compound & symmetry & system & method & remark & result & experiment \\
\hline
gaseous PbBr2 in the saturated vapor over solid PbBr2 & - & chain structure, space group Pnma, 4 formula units per primitive cell & r2SCAN+rVV10//rev-vdW-DF2 & the same calculation in rev-vdW-DF2 missed its lab check on differences between like compounds; melting and decomposition are ignored; the crystal's vibrations may need more k-points & mole fraction (at the temperature where the vapor pressure is 1 Torr) 0.97 & - \\
amorphous SiO2 with 4.1 OH per nm² & - & reaction GeH4 → GeH3* + H* (with the H going to the surface's O, opening one of the surface's Si-O bonds), 1.45 nm² cell & r2SCAN+rVV10 & one patch of a glass that a learned potential made; the reference surface relaxed to a lower form; the slab has a lower form & H-O distance at the transition state (a bond that the reaction forms) 1.20 Å; Ge-Si distance at the transition state (a bond that the reaction forms) 2.70 Å; Ge-H distance at the transition state (a bond that the reaction breaks) 1.87 Å; O-Si distance at the transition state (a bond that the reaction breaks) 1.84 Å; lower bound on the transition state's imaginary frequency 1116 cm-1 & - \\
amorphous InZnO_x (In/Zn = 1/1) & - & O atom (bonded to 3 In and 1 Zn; 2.97 Å from the defect) at an O vacancy holding one H (charge +1; as H on metal; the missing O was bonded to 3 In and 1 Zn; nearest metals In at 2.0 Å, In at 2.3 Å, In at 2.5 Å, Zn at 2.6 Å and Zn at 2.6 Å) & LAK on r2SCAN geometries & such values missed their lab check; a learned potential made the glass & quadrupole coupling C_Q of ¹⁷O 1.35 MHz & - \\
SiBr3CH3 on Si-terminated NbSi2(10-12) & - & - & r2SCAN+rVV10//rev-vdW-DF2 & the same calculation in rev-vdW-DF2 missed its lab check & adsorption energy (negative if bound) -0.50 eV; formation energy (against CH4(g), SiH4(g), HBr(g) and H2(g)) -2.86 eV & - \\
adsorbate-free Ru(0001) & - & band of the in-plane vibration of H bonded to three Ru (the lower in wavenumber of 2 such; one mode per cell) at the reacting site after the step N2H4 → NHNH2* + H* (N2H4 dissociates at a bond to H), 1.0 nm² cell & rev-vdW-DF2 & not checked against measurements; the product may have lower forms & infrared intensity (per cell, field normal to the surface) 0.0 km/mol & - \\
hydroxylated α-Al2O3(0001) surface (15.3 bridging OH nm⁻²) & - & reaction O-H* + W(NtBu)2(NMe2)2 → O-W(NtBu)2(NMe2)* + HNMe2 (first ligand exchange), 1.37 nm² cell & RPBE//r2SCAN+rVV10 & r2SCAN+rVV10 missed its lab check on barriers; a lower path may exist; includes a rearrangement after desorption & overall barrier (largest rise from any state to a later one, desorption included) 2.45 eV & - \\
amorphous phase of Si2N2O & - & reaction Si-N + HF → Si-F + H-N of one molecule with one Si-N bond, at one 1.75 Å bond picked as typical, with the attacked Si bonded to 1 O and 3 N, and the leaving N to 3 Si at angles of 87° and 134° to the bond & PBE0-D3(BJ) on r2SCAN+rVV10 geometries & the same calculation in r2SCAN+rVV10 missed its lab check on reaction energies; a learned potential made the glass; other bonds change too & reaction energy (from the free gas and the empty glass, negative if favourable) 0.61 eV & - \\
bond scission of adsorbed CH2CH that gives CH2* and CH* on Si-terminated WSi2(112) with the tetragonal crystal structure & - & - & rev-vdW-DF2 & this method missed its lab check; the surface itself rearranges & activation barrier from the adsorbed reactant 0.81 eV & - \\
amorphous In-Ga-Zn oxide (In:Ga:Zn = 2:2:1) & - & O atom (bonded to 2 In and 1 Ga; 3.91 Å from the defect) at interstitial H (charge -1; as a hydroxyl; nearest metals In at 2.6 Å, In at 2.6 Å, In at 2.7 Å, Ga at 2.8 Å and In at 2.8 Å) & HSE06 on r2SCAN geometries & such values missed their lab check; a learned potential made the glass; it may ionize in a larger cell; metals trap two of the electrons, and in HSE06 such forms are almost never as stable as charge +1 & quadrupole coupling C_Q of ¹⁷O 3.13 MHz & - \\
low-density a-InGaZnO4 (ρ = 4.75 g/cm³) & - & Zn atom (bonded to 3 O at 1.84 to 1.96 Å), defect-free, quenched sample 7 & LAK on r2SCAN geometries & such values missed their lab check; a learned potential made the glass & quadrupole coupling C_Q of ⁶⁷Zn 52.6 MHz & - \\
transition state 2 for aqueous-phase rupture of the Ge–Sn bond by F⁻ in a GeH3-SnH3 cluster representing GeSn & - & 3 further explicit waters, etchant at 1 mol/L, direct path with no adduct; at this point: H transfer & ωB97M-V/SMD//B3LYP-D4 & - & intrinsic atomic orbital charge on the central Ge 0.83 e; intrinsic atomic orbital charge on the leaving Sn 0.20 e & - \\
single gas-phase pair of neutral Ne and Ba atoms & - & lowest electronic state found, relative to the separate atoms & scalar-relativistic MP2 & not checked against measurements & interaction energy (0.6 Å apart) 626.6 eV; interaction energy (0.7 Å apart) 387.6 eV; interaction energy (0.8 Å apart) 238.0 eV; interaction energy (0.9 Å apart) 147.3 eV; interaction energy (1 Å apart) 93.64 eV; interaction energy (1.1 Å apart) 61.69 eV & - \\
dissociation of CClI into CI and Cl in the gas phase & - & - & B2GP-PLYP-D3(BJ)//ωB97X-D3(BJ) & not checked against measurements & bond dissociation energy at 0 K 3.32 eV & - \\
gas-phase dissociation HfMe(OMe) → Hf(OMe) + CH3 & - & - & r2SCAN-D4//ωB97X-D3(BJ) & not checked against measurements & bond dissociation energy at 0 K 2.64 eV & - \\
P21/c HfO2 with 3.12% of the cations replaced by Si and 3.12% by Sn & - & stress-free, one quasi-random Hf30SiSnO64 cell & r2SCAN+rVV10 & - & mean static permittivity (at fixed strain) 17.3; lowest principal static permittivity (at fixed strain) 14.5; middle principal static permittivity (at fixed strain) 17.5; highest principal static permittivity (at fixed strain) 19.8 & - \\
amorphous InGaO_x (In/Ga = 1/5) & - & O atom (bonded to 1 In and 2 Ga; 3.47 Å from the defect) at interstitial H (charge +1; as a hydroxyl; nearest metals Ga at 2.3 Å, Ga at 2.4 Å, Ga at 2.5 Å, Ga at 2.8 Å and Ga at 3.4 Å) & r2SCAN meta-GGA & not checked against measurements; a learned potential made the glass; includes a lasting rearrangement of the glass; without the cell's charged background, about 0.2 eV higher per unit of positive charge; with the core hole its sign may differ & initial-state O 1s binding-energy shift (relative to its element's mean in the defect-free film) -0.35 eV; initial-state O 1s binding-energy shift (relative to the same atom without the defect) 0.01 eV & - \\
amorphous HfO2 between W(110) electrodes with 6.2 more O per nm² & - & O atom (bonded to 3 Hf at 2.07 to 2.23 Å; 5.0 Å into the amorphous HfO2 from the electrode's outer plane) in a stack & r2SCAN meta-GGA & one small model of the interface; the stack has a lower, rebuilt form & Bader charge of O (ground state) -1.32 e; gain of electrons on the atom with a core hole (in the bands within about 1 eV of the Fermi level) 0.00 & - \\
amorphous oxide with a metal composition of In:Ga:Zn = 2:1:1 & - & O atom (neighbours In at 2.07 Å (which has 5 O), In at 2.12 Å (6 O), In at 2.15 Å (6 O)), defect-free, quenched sample 1, 1 eV broadening, energy scale calibrated to ZnO's measured peak & r2SCAN with a full core hole & such values missed their lab check; a learned potential made the glass & onset of the O K-edge absorption (where the cross-section reaches 0.25 Mb) 530.86 eV; centroid of the O K-edge absorption (over 528 to 548 eV) 538.38 eV; peak energy of the O K-edge absorption (1st of 5 peaks) 533.0 eV; peak energy of the O K-edge absorption (2nd of 5 peaks) 535.4 eV; peak energy of the O K-edge absorption (3rd of 5 peaks) 539.6 eV; peak energy of the O K-edge absorption (4th of 5 peaks) 543.1 eV & - \\
bare Si(100), with buckled dimers (p(2×2)) & - & one impact of a neutral 50 eV Ar atom, incident at 30° from the normal, on a line that passes 0.40 Å from Si 0.7 Å below the top and 1.33 Å from Si 1.4 Å below the top, slab at 0 K & r2SCAN molecular dynamics & the slab is thin for this impact; one trajectory, not a mean & kinetic energy of the atoms that stay (at the run's end, after 397 fs) 6.27 eV; gain in potential energy (at the run's end, after 397 fs) 12.24 eV; energy carried off by the damping that stands for the surrounding solid (at the run's end, after 397 fs) 24.46 eV & - \\
CH3CH on Pt(111) & - & - & r2SCAN+rVV10//rev-vdW-DF2 & the same calculation in rev-vdW-DF2 missed its lab check & formation energy (against CH4(g) and H2(g)) 1.14 eV & - \\
β-silicon nitride & - & C-vacancy pair (C_N–V_N), charge +1, spin 1/2, on the N site with 3 Si at a mean 1.74 Å and the N site with 3 Si at a mean 1.74 Å, about C1 symmetry, nucleus: N with 3 Si at 1.73 to 1.74 Å, 2.89 Å from the atom with the most spin & PBEsol on HSE06 geometries & this charge is never the stable one & isotropic ¹⁴N hyperfine coupling a 3.74 MHz; axial ¹⁴N hyperfine coupling b (A∥ = a + 2b) 1.36 MHz; quadrupole coupling eQVzz/h of ¹⁴N -2.09 MHz; net spin on the atom (in its Voronoi cell) 0.025 electrons & - \\
bare Ir(111) & - & Br atom (bonded to 3 Ir of the surface; one of 2 alike) of reacted Br2 (split into 2 × Br (on Ir)), coverage 0.98 per nm² & r2SCAN ΔSCF on r2SCAN+rVV10 geometries & not checked against measurements; other products may be lower & core-level Br 3d5/2 binding-energy shift (relative to Br bonded to Br in gaseous Br2, after adding the adsorbate-free surface's work function) -2.66 eV; initial-state part of the Br 3d5/2 shift (relative to Br bonded to Br in gaseous Br2, after adding the adsorbate-free surface's work function) 0.98 eV; final-state (screening) part of the Br 3d5/2 shift (relative to Br bonded to Br in gaseous Br2, after adding the adsorbate-free surface's work function) -3.64 eV & - \\
amorphous phase of MgAl2O4 & - & reaction Mg-O + H2O → Mg-OH + H-O of one molecule with one Mg-O bond, at one 2.2 Å bond picked as typical, with the attacked Mg bonded to 5 O, and the leaving O to 2 Al and 2 Mg at angles of 90°, 95° and 106° to the bond & rev-vdW-DF2 on r2SCAN+rVV10 geometries & not checked against measurements; a learned potential made the glass; other bonds change too; the search is unsure in glasses with a metal & energy of the molecule beside the bond before it reacts (relative to the free gas and the empty glass) 1.16 eV & - \\
single gas-phase pair of neutral Ag and Cs atoms & - & lowest electronic state found, relative to the separate atoms & scalar-relativistic LDA & not checked against measurements & interaction energy (1.4 Å apart) 48.06 eV; interaction energy (1.5 Å apart) 31.42 eV; interaction energy (1.6 Å apart) 20.42 eV; interaction energy (1.8 Å apart) 8.169 eV; interaction energy (2 Å apart) 2.638 eV; interaction energy (2.2 Å apart) 0.090 eV & - \\
N occupying the oxygen site in amorphous 2:1:3 In-Ga-Zn oxide & - & at an O site originally bonded to Ga at 1.86 Å, Zn at 1.95 Å, Ga at 1.95 Å & HISS & a learned potential made the glass; not checked against measurements, and a related check on crystals missed; a single hole may be bound too weakly; one site in one model & transition level below conduction band (+1/0) 0.81 eV; transition level below conduction band (0/-1) 1.29 eV; transition level above valence band (+1/0) 2.31 eV; transition level above valence band (0/-1) 1.83 eV & - \\
amorphous oxide with a metal composition of In:Ga:Zn = 1:3:2 & - & O atom (bonded to 3 Ga at 1.85 to 2.05 Å), defect-free, quenched sample 2 & r2SCAN meta-GGA & such values missed their lab check; a learned potential made the glass & quadrupole coupling C_Q of ¹⁷O 3.70 MHz; field-gradient asymmetry η 0.39 & - \\
vacancy-compensated La-doped Pca2₁ ZrO2, La on 6.25% of cation sites and vacancies on 1.56% of O sites & - & stress-free, one quasi-random Zr30La2O63 cell & DFT (PBEsol) & - & mean static permittivity (at fixed strain) 27.5; static permittivity along the long axis a (at fixed strain) 23.5; static permittivity along b (at fixed strain) 29.2; static permittivity along the polar axis c (at fixed strain) 29.9 & - \\
CH2CHCC(ads) → CHCHCC(ads) + H(ads) on Si-terminated PtSi(011) (axes b < a < c) & - & - & optB88-vdW//rev-vdW-DF2 & the same calculation in rev-vdW-DF2 missed its lab check; the surface itself rearranges & activation barrier from the adsorbed reactant 1.14 eV & - \\
Ca-doped tetragonal (P42/nmc) Hf0.5Zr0.5O2 with Ca on 3.12% of cation sites and compensating vacancies on 1.56% of O sites & - & stress-free, one quasi-random Zr16Hf15CaO63 cell & r2SCAN meta-GGA & not checked against measurements & mean optical permittivity 4.85 & - \\
o-hafnia & Pca21, No. 29 & Hf-site Ta, net spin 2 μB at charge -1 and 1 μB at charge -2 & DD-r2SCAN & one charge is never the lowest (negative U); such values missed their lab check & vertical photoionization energy (electron release from charge -2) 2.76 eV; vertical emission energy if radiative (hole capture at charge -2) 4.11 eV & - \\
OH⁻-induced splitting of Si(OSiH3)2(OH)-OSiH3 (SiO2 model cluster) at its Si–O bond under aqueous conditions & - & 3 further explicit waters, etchant at 1 mol/L, associative path & ωB97M-V/C-PCM//B3LYP-D4 & this method missed its lab check; the change with temperature is unreliable & log10 of the Eyring rate per bond in s⁻¹ (80 °C, 1 mol/L of etchant) 3.0 & - \\
CaPtSi & Pnma & axes b < a < c & r2SCAN meta-GGA & - & lattice constant a 7.147 Å; lattice constant b 4.352 Å; lattice constant c 7.186 Å & a = 7.115, b = 4.336, c = 7.232 Å (single crystal, single-crystal diffraction, on the paper's own axes) \\